Simulation summary

compound, space group, system, theory, V/N [Å³/atom], observed
Sc4C3P, R-3m, -, TM, 14.1, -
monoclinic Ag2 Mg1 Se1 Sn1 Te3, "Cm, #8", -, r2SCAN, 31.9, -
rhombohedral Be2 S1 Te3 Zn2, "R3m, #160", -, HSE06, 23.3, -
hexagonal Al3 Co1 Si2 Y3, "P-62m, #189", -, PBEsol, 18.3, -
BaZrPd2Sb2, P-3m1, -, MACE-MPA-0 (machine-learned potential), 25.2, -
trigonal In6 Sn1 Sr2, "P-3m1, #164", -, HSE06, 28.9, -
Mg3SSe2, P3m1, -, PBEsol, 24.9, -
hexagonal Ga1 Hf4 N2 Sc1, "P-6m2, #187", -1% uniaxial deformation along [1-100], PET-MAD-S 1.6 (machine-learned potential), 16.5, -
monoclinic As6 Fe1 Pt1, "C2/m, #12", -, PET-OMat-S (machine-learned potential), 19.0, -
GaAl2As3, P3m1, -, GFN1-xTB (tight binding), 22.4, -
K2NiF4-type Ba2ZrO4, -, -, vdW-DF, 17.8, volume 17.16 Å³/atom (diffraction)
orthorhombic Mn1 Ta5, "Cmmm, #65", "biaxial ε∥ = -1.5%, (001) plane", r2SCAN, 16.6, -